Simulation summary

Crystal; Symmetry; Case; Theory; Remark; Result; experiment
lithium aluminum diselenide; I4̄2d; Ge at the Al position, 10% Ge doping; HSE; -; "computed widest band gap in the vicinity of the Fermi level 1.842 eV; computed energy gap between occupied and unoccupied states 0.806 eV; total magnetic moment per cell 1 μB; largest local spin magnetic moment μ_spin 0.166 μB"; undoped LiAlSe2 (Pna21): band gap = 3.6 eV (powder, optical band gap)
MgZrTa2O8; P2; F substituting for O (site 2 of 4), 1 in 16; HSE; -; "computed widest band gap in the vicinity of the Fermi level 4.089 eV; computed energy gap between occupied and unoccupied states 1.282 eV; total magnetic moment per cell 1 μB"; -
monoclinic Ba₂BiO₆Ta; -; As at the Bi position, 1/4 substitution; HSE; -; "computed widest band gap in the vicinity of the Fermi level 4.104 eV; computed energy gap between occupied and unoccupied states 4.104 eV"; Ba2BiO6Ta (R-3): band gap = 3.2 eV (film, 40 nm, optical absorption)
cubic barium zirconium oxide; -; -; B1WC; -; "computed widest band gap in the vicinity of the Fermi level 4.547 eV; computed energy gap between occupied and unoccupied states 4.547 eV"; band gap = 5.02 eV (powder, diffuse reflectance)
MgO₃Zn₂; P3̄m1; neutral O vacancy (site 3 of 4), 48-atom supercell; HSE; -; "computed widest band gap in the vicinity of the Fermi level 1.497 eV; computed energy gap between occupied and unoccupied states 1.497 eV"; MgO3Zn2 (alloy, P63mc): band gap = 3.99 eV (film, optical transmission)
Cd₃MgSe₂Te₂; Cmm2; Au at the Cd position (site 1 of 2), 1/12 substitution; HSE; -; "computed widest band gap in the vicinity of the Fermi level 1.189 eV; computed energy gap between occupied and unoccupied states 0.000 eV"; -
zinc aluminate spinel; -; As at the Zn position, 1/4 substitution; HSE; -; "computed widest band gap in the vicinity of the Fermi level 1.843 eV; computed energy gap between occupied and unoccupied states 1.843 eV; total magnetic moment per cell 1 μB; largest local spin magnetic moment μ_spin 0.284 μB"; -
cubic monocalcium silicate perovskite; Pm3̄m; Mo at the Si position, 1/8 substitution; r2SCAN+rVV10; doubtful: the run may have ended in a false, metastable or unconverged electronic or spin state; "computed widest band gap in the vicinity of the Fermi level 2.059 eV; computed energy gap between occupied and unoccupied states 0.000 eV"; -
SrZnOTe; P63mc; neutral Zn-on-Sr antisite, 32-atom cell; HSEsol; -; "computed widest band gap in the vicinity of the Fermi level 2.253 eV; computed energy gap between occupied and unoccupied states 2.253 eV"; -
Zn8CdSe9; P1; far pair; HSEsol; -; "computed widest band gap in the vicinity of the Fermi level 2.058 eV; computed energy gap between occupied and unoccupied states 2.058 eV"; -
Br₄KRb₂Tl; P2/m; -; DD-r2SCANH; -; "computed widest band gap in the vicinity of the Fermi level 6.322 eV; computed energy gap between occupied and unoccupied states 6.322 eV"; -
AlBNP; Pmc2₁; O at the N position, 1/8 substitution; HSE; -; "computed widest band gap in the vicinity of the Fermi level 1.566 eV; computed energy gap between occupied and unoccupied states 0.000 eV"; -